LaPdTl (space group P31m), neutral N interstitial, 27-atom cell, from the pure elements / rev-vdW-DF2 (remark: doubtful: it includes the strain energy of another functional's geometry) / formation energy: -0.6 eV
tetragonal Pt$_2$Au (space group #139), (100) surface plane, 7.0-Å-thick slab / v2-sregTM / work function: 5.0 eV
orthorhombic IrIn$_3$ (space group #62) / hybrid DFT (HSE06) / calculated band gap: 0.0 eV [experiment: IrIn3 (P42/mnm): band gap 0 eV (metallic, no gap)]
monoclinic Zr$_5$NbB$_3$C$_2$ (space group #12) / DFT (PBEsol) / volume: 14 Å³/atom
ferroelectric LiTaO3 (space group R3c), Pt substituting for Li, 1 in 8 / HSEsol / calculated widest gap near the Fermi level: 2.486 eV / calculated gap between filled and empty levels: 2.486 eV / net spin moment of the cell: 1 μB / largest spin moment on one atom: 0.658 μB [experiment: undoped LiTaO3 (R3c): band gap 4.64 eV (optical absorption edge)]
triclinic In$_4$Ga$_4$SSe$_7$ (space group #1), neutral sulfur-on-selenium antisite defect (site 1 of 7), supercell of 32 atoms / GW (G₀W₀@r2SCAN) / calculated widest gap near the Fermi level: 1.592 eV / calculated gap between filled and empty levels: 1.592 eV
triclinic Ba$_3$Ti$_3$PO$_8$ (space group #1), large pair separation / vdW-DF3-opt2 (remark: doubtful: it includes the strain energy of another functional's geometry) / interaction energy of the pair (negative for attraction): -0.972 eV
B1 scandium monoselenide / BEEF-vdW / calculated band gap: 0.0 eV
trigonal Hf$_3$RhCu$_2$Al$_3$ (space group #157), ruthenium-on-rhodium substitution, 1 in every 6 substituted / PET-OMat-S (machine-learned potential) / substitution energy: 0.8 eV
tetragonal LaPdBi$_2$ (space group #129), (101) surface plane, 8.4-Å-thick slab / SCAN+rVV10 / density of states within about 0.2 eV of the Fermi level: 0.664 states/eV per atom
orthorhombic B$_4$PAsSb$_2$ (space group #25), sulfur-on-arsenic substitution, 1 in every 8 substituted / hybrid DFT (HSE06) / calculated widest gap near the Fermi level: 0.721 eV / calculated gap between filled and empty levels: 0.000 eV
monoclinic La$_3$InSn$_3$ (space group #12), (001) surface plane, 14.7-Å-thick slab / DFT (r2SCAN) / work function: 3.0 eV
tetragonal AgCd$_2$GaS$_4$ (space group #121), (100) surface plane, 14.4-Å-thick slab / hybrid DFT (HSE06) / calculated smallest direct gap: 2.197 eV [experiment: bulk AgCd2GaS4 (orthorhombic, Pmn21): optical gap 2.15 eV (300 K)]
hexagonal YIr$_3$Al$_2$ (space group #191) / DFT (r2SCAN) / bulk modulus: 190 GPa
Cd6HgTe7 (space group R3m), neutral Cd-on-Te antisite (site 2 of 7), 42-atom cell / DFT (PBEsol) (remark: doubtful) / net spin moment of the cell: 0.169 μB / largest spin moment on one atom: 0.018 μB
BaCaZnP2 (space group Cmc21) / optPBE-vdW / hole mass (harmonic mean over directions): 0.342 m_e
ScZnIn$_2$, (001)-oriented slab, t$_{film}$ ≈ 7 Å, surface ∥ parent {0001}_hex, Ga replacing the outermost In / DFT (r2SCAN) / density of states within about 0.2 eV of the Fermi level: 0.572 states/eV per atom
GaSF, sheet / hybrid DFT (HSE06) / electron affinity: 4.2 eV
orthorhombic Rh$_4$CuNi$_3$Al$_4$ (space group #38) / SevenNet-l3i5 (machine-learned potential) / shear modulus (Hill average): 12.90 GPa / Young's modulus (Hill average): 37.34 GPa / highest zone-centre vibration of the computed cell: 427.1 cm⁻¹ / Poisson's ratio (Hill average): 0.447 / longitudinal speed of sound in a polycrystal: 4.475 km/s / transverse speed of sound in a polycrystal: 1.384 km/s
Zr2Ta3Ge4 (space group P21/c), (010) surface, 3.5 Å film / HSEsol / calculated band gap: 0.0 eV
TaRu2Fe (space group Fm-3m), (110) surface, 4.3 Å film / PBEsol+DMFT / largest lasting moment of a d shell in the paramagnet: 2.648 μB / largest instantaneous moment of a d shell: 2.858 μB
monoclinic Ca$_2$Cu$_2$Ga (space group #15), (010) surface plane, 8.3-Å-thick slab / DFT (r2SCAN) / work function: 3.1 eV
BaAgSn (space group P213) / SevenNet-0 (machine-learned potential) / lowest optical phonon at the zone centre (negative if imaginary): 22.79 cm⁻¹
monoclinic Ta$_2$WMo$_2$Si$_3$ (space group #15), titanium-on-tantalum substitution, 1 in every 8 substituted / DFT (LDA) / density of states within about 0.4 eV of the Fermi level: 0.518 states/eV per atom
orthorhombic Rh$_3$Ni (space group #69) / DFT (PBEsol) (remark: doubtful: it relaxed to a cell whose proportions differ from the given one's by over 8%) / magnetic moment: 0.2 μB/atom
tetragonal NiCu$_3$ (space group #123) / PET-OMat-S (machine-learned potential) / formation energy: 0.0 eV/atom
rhombohedral BeHg$_6$Te$_7$ (space group #146), cadmium-on-mercury substitution (site 1 of 2), 1 in every 12 substituted / r2SCANh+SOC (remark: doubtful: the k-mesh, or the interpolation on it, may be too coarse) / calculated widest gap near the Fermi level: 0.408 eV / calculated gap between filled and empty levels: 0.408 eV
rhombohedral Pb$_3$SnSeTe$_3$ (space group #160) / DFT (r2SCAN) / lattice constant a: 4.528 Å
hexagonal Ti$_3$Ir$_2$Zn$_3$ (space group #189) / PBEsol+DMFT / largest lasting moment of a d shell in the paramagnet: 0.155 μB / largest instantaneous moment of a d shell: 1.630 μB / mass enhancement of the quasiparticles: 1.148
trigonal ThIrAl (space group #157) / DFT (PBEsol) / density of states within about 0.4 eV of the Fermi level: 0.626 states/eV per atom
TaIr3Al2 (space group P4/mmm), neutral Ir vacancy (13-fold site), 24-atom cell / optB86b-vdW / density of states within about 0.4 eV of the Fermi level: 0.350 states/eV per atom
trigonal NbVP (space group #157), tungsten-on-vanadium substitution, 1 in every 9 substituted / r2SCAN-L / density of states within about 0.4 eV of the Fermi level: 0.571 states/eV per atom